compound & symmetry & case & method & remark & result & experiment \\
\hline
CuSrSeF & #129 & - & DFT-PBEsol & - & calculated density 5.862 g/cm³; mean nearest-neighbour distance 2.477 Å; lattice parameter a 4.022 Å; c 8.728 Å; average Se-site bond length (4 nearest neighbors) 2.491 Å & a = 4.063, c = 8.842 Å (diffraction) \\
rubidium chromium sulfide (RbCr5S8) & #12 & under biaxial strain of +1.5% in the (001) plane, other dimensions fixed & DFT-HSE06 & - & calculated band gap 1.7 eV & - \\
C6H2B2Cl2Se4 & #2 & external pressure of 2 GPa & vdW-DF3-opt2 & - & calculated band gap 2.7 eV & - \\
chalcopyrite ZnSiP2 & - & under biaxial strain of -2.4% in the (110) plane, other dimensions fixed & PET-OMat-S (machine-learned potential) & - & total energy per atom referenced to zero strain 15.08 meV/atom; mean in-plane stress σ∥ (positive = tensile) -5.512 GPa & - \\
hafnium niobium nitride (Hf3NbN4) & #69 & - & DFT-PBEsol & - & formation energy from the elements -1.8 eV/atom & - \\
Ba2PtNiO6 & Fm-3m & - & DFT-r2SCAN & - & density of electronic states g(E) within roughly 0.2 eV on either side of the Fermi level 0.429 states/eV per atom; near-EF spin polarization -99.09 %; highest spin moment of any atom 1.730 Bohr magnetons & - \\
K2H4SnS2O10 & #2 & - & DFT-PBEsol & - & formation energy from the elements -1.5 eV/atom & - \\
strontium lanthanum zinc silicide (SrLaZn2Si2) & #51 & - & r²SCAN+rVV10 & doubtful: it includes the strain energy of another functional's geometry & formation energy from the elements -0.6 eV/atom & - \\
HfSn3S3Se5 & #156 & +2% (0001) biaxial strain & r²SCAN+rVV10 & - & volume 25 Å^3/atom & - \\
lutetium hafnium oxide (Lu2Hf2O7) & #12 & - & DFT-r2SCAN & - & electron band mass 0.46 m_e & - \\
Ti-Al-Mo compound TiAlMo5 & #42 & external pressure of 6 GPa & DFT-HSE06 & - & volume 15 Å^3/atom & - \\
Nb-Mn compound Nb4Mn & #87 & with the lattice vectors of V4Mn & r²SCAN+rVV10 & - & calculated band gap 0.0 eV & - \\
Ga4CdAs4Se & #8 & with the lattice vectors of CdGa4P4Se & B3LYP & - & calculated band gap 2.0 eV & - \\
La-Pd-Ga compound La3Pd4Ga4 & #71 & - & DFT-HSE06 & - & volume 22 Å^3/atom & - \\
iron bromide (FeBr3) & #148 & external pressure of 2 GPa & LAK & - & net magnetization 0.0 Bohr magnetons per atom & - \\
tin bismuth sulfide (SnBi4S7) & #8 & with the lattice vectors of GeBi4S7 & r²SCAN+rVV10 & - & mean nearest-neighbour distance 2.754 Å; average Sn-site bond length (6 nearest neighbors) 2.815 Å & - \\